Computed values

Compound, Symmetry, System, Method, Remark, Result, experimental value
orthorhombic FeCoPtNi, "Pmmm, orthorhombic", "+1% biaxial strain in the (001) plane, other dimensions held", DFT (PBEsol), -, computed bandgap 0.00 eV, -
monoclinic AgZnGaS₃, "Cm, monoclinic", -1% biaxial strain in the (001) plane, hybrid DFT (HSE06), -, computed smallest direct gap 2.010 eV, -
monoclinic Al₅P₂As₂Sb, "C2, monoclinic", on the lattice of Ga5P2As2Sb, r2SCAN+D3(BJ), -, computed bandgap 1.61 eV, -
hexagonal NbSn₂, "P6₄22, hexagonal", -, DFT (r2SCAN), -, ΔEf -0.08 eV atom⁻¹, -
cubic HfCu₄Cd, "F4̄3m, cubic", -, DFT (PBEsol), -, VRH Poisson's ratio 0.288; longitudinal wave velocity of the polycrystalline aggregate 4.812 km/s; polycrystalline shear wave velocity 2.625 km/s; Debye temperature from elastic constants 362.7 K, -
Sc3Co2Zn, P4/mmm, -, DFT (r2SCAN), -, compression modulus 91 GPa, -
orthorhombic Co₃Pd₅, "Pmm2, orthorhombic", -, DFT (PBEsol), -, volume 13.2 Å3/atom, -
cubic EuRh₂, "Fd3̄m, cubic", -2.4% biaxial strain in the (001) plane, PBEsol+U, -, net spin moment 2.20 μ_B/atom, -
orthorhombic Mn₂Fe₄CoNi₅, "Pmm2, orthorhombic", +0.5% uniaxial strain along [010], DFT (PBEsol), -, density of states within about 0.4 eV of the Fermi energy 1.154 states/eV per atom; spin polarization ratio near the Fermi energy 11.12 %; highest spin moment of any atom 2.530 Bohr magnetons; ΔE vs. the undeformed cell 0.214 meV per atom; uniaxial normal stress (compression negative) 1.147 GPa, -
triclinic C₁₀H₁₀FeN₄O₁₀, "P1̄, triclinic", -, DFT (r2SCAN), -, net spin moment 0.11 μ_B/atom, -
tetragonal LaAu₂GeSb, "P4/nmm, tetragonal", on the lattice of LaPd2GeSb, DFT (r2SCAN), -, density of states within about 0.2 eV of the Fermi energy 0.258 states/eV per atom, -
tetragonal U₂NBiSe₂, "P4̄m2, tetragonal", -, DFT (PBEsol), -, computed bandgap 0.00 eV, -
trigonal Al₉Y₃N₂, "P3̄m1, trigonal", on the lattice of Al9In3N2, DFT (r2SCAN), -, density of states within about 0.4 eV of the Fermi energy 0.409 states/eV per atom, -
gupeiite (Fe₃Si), -, -2.4% uniaxial strain along [001], PET-OMat-S (machine-learned potential), -, volume 10.8 Å3/atom, unstrained Fe3Si (Fm-3m): volume = 11.24 Å³/atom (diffraction)
rhombohedral Ca₄AgAu₂Bi, "R3̄m, rhombohedral", -, DFT-LDA, -, density of states within about 0.2 eV of the Fermi energy 0.429 states/eV per atom, -
tetragonal WPd₇, "I4/mmm, tetragonal", -, DFT (r2SCAN), -, cell parameter a 3.931 Å; cell length c 15.49 Å; mass density 12.88 g/cm³; average distance from each atom to its closest neighbor 2.722 Å, -
HfCr4Al3, P4/mmm, on the lattice of TaCr4Al3, hybrid DFT (HSE06), -, computed bandgap 0.00 eV, -
monoclinic Hf₃P₄, "C2/m, monoclinic", -, PET-MAD-S 1.6 (machine-learned potential), -, compression modulus 82 GPa, -
trigonal CaLaCu₂Pb₂, "P3̄m1, trigonal", -, DFT (PBEsol), -, ΔEf -0.36 eV atom⁻¹, -
tetragonal Zr₄MoN₄, "I4/m, tetragonal", +0.75% biaxial strain in the (001) plane, DFT (r2SCAN), -, volume 12.9 Å3/atom, -
orthorhombic Zr₃Nb₃Ir₂, "Pmm2, orthorhombic", -, MS-PBEl, doubtful: it includes the strain energy of another functional's geometry, ΔEf -0.44 eV atom⁻¹, -
trigonal GaSnO₃, "P3̄1m, trigonal", on the lattice of AlSnO3, r2SCAN+D3(BJ), -, computed smallest direct gap 2.866 eV, -
tetragonal WTa₆, "I4/mmm, tetragonal", -, PET-OMat-S (machine-learned potential), -, compression modulus 195 GPa, -
cubic Sr₂MnNbO₆, "Fm3̄m, cubic", started as Fm-3m, hybrid DFT (HSE06), -, computed bandgap 0.00 eV, -